Compound & Symmetry & Case & Theory & Remark & Result & lab value \\
\hline
EuAl2Si2 & P-3m1 & - & PBE & - & lattice constant a 4.192 Å; lattice constant c 7.002 Å; density 4.084 g/cm³; mean distance to the nearest neighbour 2.627 Å; shortest distance between two atoms 2.522 Å & a = 4.18, c = 7.252 Å (295 K, powder X-ray diffraction) \\
Sr2Ni2SiGe & Pmm2 & Ga substituting for Ge, 1 in 4 & r2SCAN & - & substitution energy 0.5 eV & - \\
ε-gallium(II) telluride & - & freestanding sheet, 2 layers & PBE+D3(BJ) & - & cleavage energy 0.3 J/m² & - \\
La2CuO4 & Cmce & neutral La vacancy, 28-atom cell & PBE & - & mean outward shift of the defect site's first shell of neighbours 0.272 Å; largest shift of a host atom 0.610 Å & - \\
Ta2GaC MAX phase & P63/mmc & N substituting for C, 1 in 8 & PBEsol & - & lattice constant a 3.094 Å; lattice constant c 13.49 Å; mean distance from the doped site to its 6 nearest neighbours 2.163 Å; change in volume per atom -0.206 % & - \\
ordered YInAl₁.₅Ga₀.₅O₆ & R3, no. 146 & - & SevenNet-l3i5+D3(BJ) (machine-learned potential) & - & elastic Debye temperature 545.9 K & - \\
La2Bi & I4/mmm & - & revPBE & - & density of states within about 0.4 eV of the Fermi level 1.195 states/eV per atom & - \\
TiFe & Pm3̄m, no. 221 & (110)-oriented surface, 4.1 Å film & r²SCAN+rVV10 & - & density of states within about 0.2 eV of the Fermi level 1.315 states/eV per atom & - \\
B20 manganese monosilicide & - & (001)-oriented surface, 4.5 Å film & PBEsol & - & mean distance to the nearest neighbour 2.335 Å; distance between the film's outermost nuclei 2.990 Å; shortest distance between two atoms 2.304 Å & - \\
TiVSiGe & Pmm2, no. 25 & - & PBE & - & bulk modulus 142 GPa & - \\
ordered Sb₂S₀.₅SeTe₁.₅ & Cm, no. 8 & freestanding sheet, 2 layers & PET-MAD-S 1.6+D3(BJ) (machine-learned potential) & - & cleavage energy 0.3 J/m² & - \\
ZnP2O6 & C2/c & (001) surface, 7.1 Å film & SevenNet-l3i5+D3(BJ) (machine-learned potential) & - & surface energy 1.3 J/m² & - \\
magnesium chromite & I4₁/amd, no. 141 & Li replacing Mg (LiMg), 1 in 4 & PBEsol & - & computed widest gap near the Fermi level 1.380 eV; computed gap between filled and empty levels 0.000 eV & MgCr2O4 (Fd-3m): band gap = 3.47 eV (nanostructure, UV-vis absorbance) \\
manganese diselenide & Pa3̄, no. 205 & (001)-oriented surface, 11.6 Å film & MACE-MPA-0 (machine-learned potential) & not the ground state & surface energy 0.4 J/m² & - \\
3C-silicon carbide & - & P replacing C (PC), 1 in 16 & r2SCAN & doubtful & net spin moment of the cell 0.000 μB; largest spin moment on one atom 0.000 μB & - \\
CsCl-type SiRu & Pm-3m & (110) surface, 10.3 Å film & revPBE & - & work function 4.8 eV & - \\
copper(II) telluride & Fm3̄m, no. 225 & (110)-oriented surface, 7.6 Å film & PBEsol & - & mean distance to the nearest neighbour 2.609 Å; distance between the film's outermost nuclei 5.718 Å; shortest distance between two atoms 2.602 Å & - \\
RuNi & P4/mmm, no. 123 & (101)-oriented surface, 10.6 Å film & PBE & - & work function 5.1 eV & - \\
LuLa & - & (112̄0) slab, about 11 Å thick, with Sc for the outermost La & optB88-vdW & - & work function 2.6 eV & - \\
ordered Na₀.₅Li₀.₅Ta₀.₇₅Nb₀.₂₅O₃ & R3, no. 146 & - & r²SCAN+D3(BJ) & - & computed band gap 3.8 eV & - \\
elemental silver & - & (001)-oriented surface, 10.1 Å film & PBE & - & density of states within about 0.2 eV of the Fermi level 0.243 states/eV per atom & - \\
Nb₃Ga₂ & P4/mbm, no. 127 & neutral Ga monovacancy (VGa), 30-atom cell & PBEsol & - & density of states within about 0.4 eV of the Fermi level 0.557 states/eV per atom & - \\
ScAgS2 & R3m & (11-20) surface, 3.7 Å film & HSE06 & - & electron affinity 3.4 eV & - \\
CsRbGe2Cl6 & Pm & - & PBE & - & electron effective mass 1.24 electron masses & - \\
ordered Sn₀.₅Ge₀.₂₅Si₀.₂₅ & Pmm2, no. 25 & As replacing Sn (AsSn) (next to 2 Ge and 2 Sn), under +0.5% of biaxial strain in the (001) plane ({001} on the underlying tetragonal axes), 12.5% As & LDA & - & density of states within about 0.4 eV of the Fermi level 0.180 states/eV per atom & - \\
ordered InP₀.₅As₀.₅ & P2₁3, no. 198 & (001)-oriented surface, 7.4 Å film & r2SCAN & doubtful: the cells may differ in a second way, such as a distortion that only some of them made, so their differences needn't come from the stated change & surface energy 0.3 J/m² & - \\
B-niobium(V) oxide & - & P replacing O (PO) (next to 1 Nb), 1 in 20 & PBEsol & doubtful & net spin moment of the cell 0.473 μB; largest spin moment on one atom 0.172 μB & - \\
ordered AlP₀.₂As₀.₄Sb₀.₄ & Cm, no. 8 & Sn replacing Sb (SnSb) (site 1 of 2), 1 in 6 & PBE & - & computed widest gap near the Fermi level 0.448 eV; computed gap between filled and empty levels 0.000 eV & - \\
Ge₂Bi₃SbTe₈ & Pm, no. 6 & freestanding sheet, 2 layers & r²SCAN+rVV10 & doubtful & ionization energy 4.9 eV & - \\
Ge2SbGaTe5 & P3m1 & - & r2SCAN & doubtful: it includes the strain energy of another functional's geometry & formation energy -0.1 eV per atom & - \\
HfMoN₂ & P6̄m2, no. 187 & B replacing N (BN), 1 in 18 & LDA & - & density of states within about 0.4 eV of the Fermi level 0.259 states/eV per atom & - \\
Ca₂Si₃B & R32, no. 155 & - & PBE & - & density 2.586 g/cm³; mean distance to the nearest neighbour 2.364 Å; lattice constant a 8.588 Å; lattice constant c 10.57 Å; mean distance from B to its 3 nearest neighbours 2.050 Å & - \\